Simulation summary

LaYAl2O6 (R32, #155) | LDA (remark: doubtful: it includes the strain energy of another functional's geometry) | ΔH_mix relative to LaAlO3 (R-3c) and YAlO3 (R-3c) 17.30 meV/atom
HfZrNbN3 (P3m1, #156), (11-20) surface, 4.8 Å film | r2SCAN | average nearest-neighbor distance ⟨dNN⟩ 2.145 Å | vertical distance between the film's topmost and bottommost nuclei 3.148 Å | shortest interatomic contact 2.098 Å
ordered PbMo0.5W0.5O4 (I-4, #82) | PBEsol | electron effective mass m* 1.08 m0
defect chalcopyrite CdAl2Te4 (I-4, #82), neutral vacant Al site (VAl) (site 1 of 2), 35-atom cell | HSE06 (remark: doubtful) | calculated widest band gap in the vicinity of the Fermi level 1.120 eV
ZnCdGe2P4 (I-4) | PBEsol | volume 21 Å³/atom
hexagonal LiO | PBEsol | cell length a 3.125 Å | cell parameter along the c axis 7.558 Å | crystal density 2.383 g/cm³ | average nearest-neighbor distance ⟨dNN⟩ 1.787 Å | average nearest-neighbor distance for oxygen atoms 1.531 Å; vs measured: a = 3.183, c = 7.726 Å (diffraction), density 2.297 g/cm³
AlInO3 (R3c, #161) | mBJ | calculated energy gap 4.3 eV
ordered In0.4Al0.2Ga0.4As (P1, #1) | PBEsol | electron effective mass m* 0.02 m0
w-InN, (11-20) surface, 7.1 Å film | PBE | electron affinity χ 4.8 eV; vs measured: InN (P63mc): electron affinity 5.8 eV
MgZn4S4Se (R3m) | PBEsol (remark: without LO-TO splitting) | highest Γ-point phonon frequency 387 cm^-1
InAl2 (P-3m1, #164), (10-10) surface, 10.6 Å film | PET-MAD-S 1.6 (machine-learned potential) | surface energy σ 0.5 J m-2
IrTe2 (P-3m1), sheet, 3 layers | PBE+D3(BJ) | electronic density of states near the Fermi level (within about 0.2 eV) 0.667 states/eV per atom